DFT results

MACE-MPA-0 (machine-learned potential) gives orthorhombic AlGa2BiN4 [Fmm2, orthorhombic] a V/N of 13.3 Å³/atom.
PET-OMAD-S (machine-learned potential) gives rhombohedral Be2Hg3Te5 [R-3m, rhombohedral] a V/N of 23.6 Å³/atom.
In experiments on Fe3Se4 (C2/m), the volume is 17.70 Å³/atom (diffraction). PBEsol gives monoclinic Fe3Se4 (triiron tetraselenide) [C2/m, monoclinic] a V/N of 15.2 Å³/atom.
r2SCAN predicts that Mg4La2PtZn [Amm2] has a V/N of 24.0 Å³/atom.